Calculated properties

AlNbTiW (I4/mmm) was studied in optB88-vdW, where its computed band-gap energy equals 0.00 eV. α-N<sub>3</sub>Rb was studied in MGGAC, where its computed band-gap energy equals 5.14 eV. Al<sub>3</sub>IrTiW (Amm2) was studied in DFT-HSE06, where its computed band-gap energy equals 0.00 eV. Within GW (G0W0 from r²SCAN), Ga<sub>5</sub>P<sub>4</sub>Sb (R3m) (at 6 gigapascals) (remark: doubtful) is found to have a computed band-gap energy of 0.63 eV. GaInMgSe<sub>2</sub>Te<sub>2</sub> (C2) was studied in r²SCAN+rVV10, where its computed band-gap energy equals 1.62 eV. cubic BaF<sub>2</sub> (+0.8% biaxial strain parallel to (110)) was studied in DFT-PBEsol, where its computed band-gap energy equals 6.71 eV. Experiment gives unstrained BaF2 (Fm-3m) a band gap of 10.59 eV. Within DFT-PBEsol, CaCd<sub>2</sub>Te<sub>4</sub>Zn (R3m) is found to have a computed band-gap energy of 0.92 eV. AuBa<sub>2</sub>O<sub>6</sub>Sc (Fm-3m) (with the lattice vectors of Ba<sub>2</sub>YAuO<sub>6</sub>) was studied in HISS, where its computed band-gap energy equals 3.37 eV. Mg<sub>4</sub>Se<sub>3</sub>Te (P6<sub>3</sub>mc) was studied in DFT-HSE06, where its computed band-gap energy equals 3.39 eV. LaAuZn2Sn (I4mm) was studied in DFT (LDA), where its computed band-gap energy equals 0.00 eV. Within DFT (LDA), Cs2LiCdF6 (I4/mmm) is found to have a computed band-gap energy of 0.00 eV. CdS<sub>2</sub>Zn (R3m) (shear strain of +3% between the [0001] and [11-20] directions) was studied in DFT-HSE06, where its computed band-gap energy equals 2.37 eV. Within DFT-HSE06, CV<sub>2</sub>Zr (Cmcm) (with the lattice vectors of NbV<sub>2</sub>C) is found to have a computed band-gap energy of 0.00 eV. GeSbSe<sub>3</sub> (R-3) was studied in HSE12s, where its computed band-gap energy equals 0.60 eV. Al6P5As (P-4m2) (-0.8% uniaxial strain along [001]) was studied in RS-DDH, where its computed band-gap energy equals 2.11 eV. Within MS-PBEl, Ga2AlPSb2 (P3m1) is found to have a computed band-gap energy of 0.00 eV. As<sub>4</sub>Ga<sub>3</sub>In<sub>2</sub>Sb (Cm) was studied in r²SCAN+rVV10, where its computed band-gap energy equals 0.38 eV. AlPd<sub>2</sub>Ta (P4/mmm) (+1% biaxial strain parallel to (001)) was studied in HISS+SOC, where its computed band-gap energy equals 0.00 eV. Within r²SCAN0+SOC, BaSbBiO6 (P312) is found to have a computed band-gap energy of 4.64 eV. As<sub>2</sub>O<sub>2</sub>S<sub>3</sub>Sr<sub>2</sub> (C2/m) was studied in DFT-HSE06, where its computed band-gap energy equals 1.84 eV. MgHg3Te4 (P-43m) was studied in DFT-HSE06 (remark: doubtful: differences from other cells or methods may come from unequal k-meshes, smearings or other settings), where its computed band-gap energy equals 0.73 eV. Within DFT-HSE06, As<sub>4</sub>Ca<sub>3</sub>Ga<sub>2</sub> (C2/c) is found to have a computed band-gap energy of 1.21 eV. Within DD-r²SCANH, 4H-SiC (P63mc) (-0.5% biaxial strain in the (11-20) plane) is found to have a computed band-gap energy of 3.41 eV. Measurements on unstrained SiC (4H, P63mc) find a band gap of 3.29 eV. Within AM05, Al3GaC2O2 (Fmm2) is found to have a computed band-gap energy of 0.94 eV.